With PBE0@PBE, we obtain for orthorhombic Zr3GeO8 (Pmmm) a calculated band gap E_g of 3.9 eV.

With PBE, we obtain for orthorhombic CoCrO4 (Cmcm) (+1.6% biaxial strain in the (010) plane) a calculated band gap E_g of 0.0 eV.

With HSEsol, we obtain for a sheet of BiIn2SbTe6 (+1% uniaxial strain along a shortest lattice vector) a calculated band gap E_g of 0.3 eV.

With GW (G0W0@PBE), we obtain for trigonal ScGaN2 (P3m1) a calculated band gap E_g of 3.1 eV.

Calculations on orthorhombic HInO2 (Pnnm) with HSE06@PBE yield a calculated band gap E_g of 3.8 eV. As measured, HInO2 (phase not stated) has a band gap of 3.7 eV.

With LDA, we obtain for 1T-PtSe2 (P-3m1) (+2% biaxial strain in the (0001) plane) a calculated band gap E_g of 0.0 eV. As measured, PtSe2 (1T, P-3m1) has a band gap of 0.62 eV (film, bilayer, scanning tunneling spectroscopy).

Calculations on rhombohedral In5P4Sb (R3m) (-3% biaxial strain in the (0001) plane) with PBE yield a calculated band gap E_g of 0.0 eV.

With HSE06@PBE, we obtain for beta-Ca3Al2N4 (-1% uniaxial strain along [001]) a calculated band gap E_g of 3.9 eV.

With GW (G0W0@PBE), we obtain for tetragonal Zr3TiO8 (P-4m2) a calculated band gap E_g of 3.8 eV.

Calculations on La2Sc2GeSi (I4mm) with r2SCAN yield a calculated band gap E_g of 0.0 eV.

With revPBE, we obtain for SnSi4C5 (R3m) (+6.75% shear strain between [1-100] and [0001]) a calculated band gap E_g of 0.9 eV.

Calculations on monoclinic InPS2Te2 (C2) (-1% biaxial strain in the (001) plane) with GW (G0W0@PBE) yield a calculated band gap E_g of 0.8 eV.

With HSE06@PBE, we obtain for sellaite (MgF2) (at 2.5 GPa) a calculated band gap E_g of 9.6 eV. In the lab, MgF2 (P42/mnm) at ambient pressure shows a band gap of 12.4 eV (reflectance).

With HSE06@PBE, we obtain for hexagonal WMoTe4 (P-6m2) (+0.5% biaxial strain in the (0001) plane) a calculated band gap E_g of 1.1 eV.

With PBE, we obtain for cubic CaLi2 (Fd-3m) (at 1.5 GPa) a calculated band gap E_g of 0.0 eV.

Calculations on tetragonal Ba3HfSn2O9 (P4/mmm) (-2% biaxial strain in the (001) plane) with HSE06@PBE yield a calculated band gap E_g of 3.4 eV.

Calculations on monoclinic YScAlN3 (C2/m) with HSE06 yield a calculated band gap E_g of 1.4 eV.

With PW91, we obtain for AgInOS (P3m1) (at 1 GPa) a calculated band gap E_g of 0.0 eV.

Calculations on rhombohedral CaSnS2 (R-3m) with GW (G0W0@PBE) yield a calculated band gap E_g of 1.8 eV.

Calculations on trigonal WSeTe (P-3m1) with GW (G0W0@PBE) yield a calculated band gap E_g of 1.0 eV.

With GLLB-SC, we obtain for 2H-ScCuO2 (+0.8% biaxial strain in the (0001) plane) a calculated band gap E_g of 4.4 eV. Experimentally, unstrained ScCuO2 (phase not stated) has an optical gap of 3.3 eV.

Calculations on monoclinic Al2S3 (Cc) (-3% biaxial strain in the (001) plane) with PW91 yield a calculated band gap E_g of 2.7 eV. Experiment gives unstrained Al2S3 (α, P61) a band gap of 4.1 eV (300 K).

Calculations on tetragonal CdZn2As2 (P-42m) (on the lattice of CdZn2P2) with PBEsol yield a calculated band gap E_g of 0.0 eV.

Calculations on wurtzite InN (P63mc) with HSEsol yield a calculated band gap E_g of 0.7 eV. When InN (P63mc) is measured, the band gap is 0.69 eV (wurtzite, 0 K).